Calculated properties

Crystal & Symmetry & System & Theory & Remark & Result & lab value \\
\hline
Al2KLiS4 & I-4, No. 82 & - & PET-MAD-S 1.6 (machine-learned potential) & without LO-TO splitting & top zone-centre optical mode 450 cm⁻¹ & - \\
PbMgCs2SeS3 & Cm, No. 8 & - & PBEsol & doubtful & mean high-frequency relative permittivity 5.292; static refractive index n(0) averaged over directions 2.300 & - \\
CdSn3SSe3 & R3m, No. 160 & - & r2SCAN+SOC & doubtful: it includes the strain energy of another functional's geometry & E_f -0.46 eV atom⁻¹ & - \\
AgZr3 & Pm-3n, No. 223 & - & PBEsol & - & E_f -0.07 eV atom⁻¹ & - \\
SnAg5 & R32, No. 155 & - & r2SCAN-L & - & mean density of states in a window of roughly ±0.4 eV centred on EF 0.283 states/eV per atom & - \\
Cd4Hg2SeTe5 & P3m1, No. 156 & - & r2SCAN & - & density 6.317 g/cm^3; ⟨dNN⟩ 2.795 Å; a 4.593 Å; cell parameter along the c axis 22.55 Å; average distance from the Cd site to its 4 nearest neighbors 2.819 Å & - \\
Al5Ga2As2Sb5 & R3m, No. 160 & -1.2% uniaxial strain along [0001] & r2SCAN & - & strain energy per atom 1.365 meV/atom; stress along the uniaxial loading direction (positive for tension) -1.331 GPa & - \\
CsRbSe2 & Pmc21 & on the lattice of CsRbTe2 & r2SCAN & - & ⟨dNN⟩ 3.004 Å; mean first-shell distance ⟨R⟩ for the Se site 2.433 Å & - \\
MgHg5Se2Te4 & P3m1, No. 156 & - & vdW-DF-cx & doubtful: it includes the strain energy of another functional's geometry & E_f -0.20 eV atom⁻¹ & - \\
Au2Te2S & C2/m, No. 12 & - & HISS+SOC & - & mean atomic volume 29.2 Å3/atom & - \\
AlCd2AgO4 & I-42m, No. 121 & - & mBEEF & - & theoretical band gap 0.46 eV & - \\
Pt2Nb & Immm, No. 71 & - & optB86b-vdW & - & theoretical band gap 0.00 eV & - \\
B19 AuTi & Pmma, No. 51 & +1.5% biaxial strain in the (001) plane & MS-PBEl & - & mean atomic volume 17.0 Å3/atom & unstrained AuTi (Pm-3m): volume 17.23 Å³/atom (diffraction) \\
InBiSb2S6 & R3m, No. 160 & - & rVV10 & without LO-TO splitting & top zone-centre optical mode 267 cm⁻¹ & - \\
3R-WSe2 & - & +0.5% biaxial strain in the (0001) plane & LDA & - & mean atomic volume 19.7 Å3/atom & unstrained WSe2 (P63/mmc): volume 20.26 Å³/atom (diffraction) \\
Au4Fr4Se3S & Imm2, No. 44 & - & r2SCAN & - & mean atomic volume 38.0 Å3/atom & - \\
WAs2 & C2/m, No. 12 & +1% uniaxial strain along [010] & HSE06 & - & theoretical band gap 0.00 eV & - \\
HgCaC4N4S4 & I-4, No. 82 & - & r2SCAN & - & mean atomic volume 20.2 Å3/atom & - \\
GaCoIrSc & F-43m, No. 216 & - & WC & - & mean atomic volume 14.0 Å3/atom & - \\
NaLi2As & Fm-3m & on the lattice of NaLi2Sb & PBEsol & - & theoretical band gap 0.72 eV & - \\
MgZnTe2 & I-42d & +0.5% biaxial strain in the (110) plane & HSEsol+SOC & - & theoretical minimum direct band gap 2.384 eV; strain energy per atom 0.360 meV/atom; direction-averaged in-plane stress σip (positive for tension) 0.376 GPa & - \\
HgCd3STe3 & P3m1, No. 156 & -1.5% uniaxial strain along [11-20], other dimensions held & PET-MAD-S 1.6 (machine-learned potential) & - & frequency of the lowest Γ-point optical mode (negative values denote imaginary frequencies) 17.98 cm⁻¹ & - \\
LuLaCdSiO6 & R3, No. 146 & - & PBEsol & - & static dielectric constant ε0 19.8 & - \\
BiTa2K3O9 & P-3m1, No. 164 & +0.75% biaxial strain in the (0001) plane & HISS & - & theoretical band gap 4.13 eV & - \\
CuPtMo5Nb & Pmm2, No. 25 & - & r2SCAN & - & density 11.25 g/cm^3; ⟨dNN⟩ 2.524 Å; a 4.968 Å; lattice parameter b 4.969 Å; cell parameter along the c axis 4.972 Å; average distance from the Cu site to its 12 nearest neighbors 2.769 Å & - \\
AuPd4 & Fmmm, No. 69 & - & BEEF-vdW & - & mean atomic volume 16.3 Å3/atom & - \\
γ′-AlNi3 & - & +1% uniaxial strain along [001] & EAM (force field) & - & frequency of the lowest Γ-point optical mode (negative values denote imaginary frequencies) 213.5 cm⁻¹ & - \\
Sn4CaSrSe6 & C2/m, No. 12 & - & HSE03 & doubtful: the cells may differ in a second way, such as a distortion that only some of them made, so their differences needn't come from the stated change & theoretical band gap 0.86 eV & - \\
InPdNbHf3 & Pm, No. 6 & - & PET-OMat-S (machine-learned potential) & - & highest zone-center phonon frequency of the computed cell 194.9 cm⁻¹ & - \\
AlZn2V & P4/mmm, No. 123 & - & PBEsol & without LO-TO splitting & top zone-centre optical mode 345 cm⁻¹ & - \\
Rh2LaB2N & I4/mmm, No. 139 & - & r2SCAN-L & - & mean density of states in a window of roughly ±0.2 eV centred on EF 0.177 states/eV per atom & - \\
Mg6Ag2Pd & P-3m1 & on the lattice of Mg6Rh2Pd & HSE06 & - & mean density of states in a window of roughly ±0.2 eV centred on EF 0.242 states/eV per atom & - \\